At the GW (G0W0@PBE) level, ScNbO4 [P-4m2] shows a theoretical band gap of 2.9 eV. Experiment gives ScNbO4 (monoclinic wolframite-type, P2/c) a band gap of 4.8 eV (powder, UV-vis diffuse reflectance).

At the LDA level, double perovskite ScPb2SbO6 shows a theoretical band gap of 2.7 eV.

At the PBE level, SrHfP6 [Cm] shows a theoretical band gap of 0.0 eV.

According to GW (G0W0@PBE), ordered Ga0.75Al0.25N [P3m1] has a theoretical band gap of 3.6 eV. In experiments on Ga0.75Al0.25N (alloy), the optical gap is 4.2 eV (film, nanostructure, 10 K, approximate absorption edge, waveguide layer in GaN quantum dot heterostructure, photoluminescence excitation).

According to PBE0, In4Se3S [P3m1] has a theoretical band gap of 1.7 eV.

According to LDA, fluorite-type CoSi2 [Fm-3m] ((111)-plane biaxial strain: -1.5%) has a theoretical band gap of 0.0 eV.

According to PBE, a nanosheet of MoSeTe (uniaxial Δa/a0 = +3%, with a the shortest lattice vector) has a theoretical band gap of 1.2 eV.

According to HSE06, CuBiTe2 [P-4m2] has a theoretical band gap of 0.0 eV.